Calculations on AuK2P (space group Cmcm, No. 63) with rSCAN yield an average volume per atom of 28.0 Å^3/atom. Experiment gives AuK2P (Cmcm) a volume of 27.90 Å³/atom (diffraction).
Calculations on hexagonal Na3Sb (-1% (0001) biaxial strain) with DFT (r2SCAN) yield an average volume per atom of 28.5 Å^3/atom. In experiments on unstrained Na3Sb (P63/mmc), the volume is 29.48 Å³/atom (diffraction).
With DFT (r2SCAN), we obtain for rock-salt CTi an average volume per atom of 10.2 Å^3/atom. In experiments on it, the volume is 10.13 Å³/atom (diffraction).
With DFT (LDA), we obtain for full-Heusler Ni2ScSn an average volume per atom of 14.2 Å^3/atom. When it is measured, the volume is 15.10 Å³/atom (diffraction).
With PET-OMAD-S (machine-learned potential), we obtain for GeSi3 (space group Fmm2) an average volume per atom of 21.8 Å^3/atom.
Calculations on hexagonal diamond Si (space group P63/mmc) (at 4 GPa) with DFT-PBE yield an average volume per atom of 19.6 Å^3/atom. Measurements on Si (Fd-3m) at ambient pressure find a volume of 20.02 Å³/atom (298 K, diffraction).
Calculations on C15 TaV2 (+3% (001) biaxial strain) with DFT-PBEsol yield an average volume per atom of 14.9 Å^3/atom. Experiment gives unstrained TaV2 (Fd-3m) a volume of 15.29 Å³/atom (diffraction).
Calculations on Cu2TaTi (space group Fm-3m, No. 225) with r2SCAN+SOC yield an average volume per atom of 14.5 Å^3/atom.
With PET-OMAD-S (machine-learned potential), we obtain for BeSiTa (space group P6_3/mmc, No. 194) an average volume per atom of 12.7 Å^3/atom.
With DFT-PBEsol, we obtain for Sb2AlP3 (space group I-4m2) an average volume per atom of 24.8 Å^3/atom.
Calculations on Ge3Si5 (space group P-4m2, No. 115) with PET-OMAD-S (machine-learned potential) yield an average volume per atom of 20.9 Å^3/atom.
Calculations on hcp Y (space group P6_3/mmc, No. 194) (2 GPa) with PET-OMAD-S (machine-learned potential) yield an average volume per atom of 29.7 Å^3/atom. When Y (P63/mmc) at ambient pressure is measured, the volume is 33.18 Å³/atom (diffraction).